Computed values

La2Mo4O15 (P21/c), +1% (001) biaxial strain, out-of-plane dimension fixed by r2SCAN meta-GGA -> calculated band gap 3.68 eV
MgLa3Ru (Pm-3m) by r2SCAN meta-GGA -> density of states within about 0.2 eV of the Fermi level 0.905 states/eV per atom
Si (silicon) (C2/m) by r2SCAN meta-GGA -> volume 21.0 Å³/atom [experiment: Si (Fd-3m): volume = 20.02 Å³/atom (298 K, diffraction)]
LaP2 (lanthanum diphosphide) (Fm-3m) by HSE06 hybrid DFT -> lowest optical phonon at the zone centre (negative if imaginary) 182.5 cm⁻¹
Ag4Al5 (P-1) by GGA-PBEsol (remark: without LO-TO splitting) -> highest zone-center phonon 311 cm-1
RuP4 (ruthenium tetraphosphide) (C2221) by r2SCAN+D3(BJ) -> formation energy -0.53 eV/atom
TaCoNi (Cmcm) by HSE06 hybrid DFT -> volume 12.7 Å³/atom
Y5CoPd4 (P4/mmm) by HSE06 hybrid DFT (remark: doubtful: it includes the strain energy of another functional's geometry) -> formation energy -0.89 eV/atom
ScGe2BiTe5 (P3m1), biaxial ε∥ = -1%, (0001) plane by GW (G0W0 from PBEsol) -> calculated smallest direct gap 0.918 eV
anatase TiO2 (I41/amd) by r2SCAN meta-GGA (remark: doubtful: two programs disagree under PBEsol) -> reflectance at 589 nm 20.28 %, extinction coefficient at 193 nm 1.014
2H-ScCuO2, +0.75% axial strain in the [0001] direction by GGA-PBEsol -> energy relative to the unstrained cell 0.644 meV/atom, uniaxial stress, positive in tension 2.316 GPa
ordered MoSe1.5Te0.5 (R3m) by r2SCAN+rVV10 -> hole mass (harmonic mean over directions) 1.164 m_e, shear modulus (Hill average) 32.24 GPa, Young's modulus (Hill average) 78.73 GPa, elastic constant C11 170.3 GPa, elastic constant C12 41.78 GPa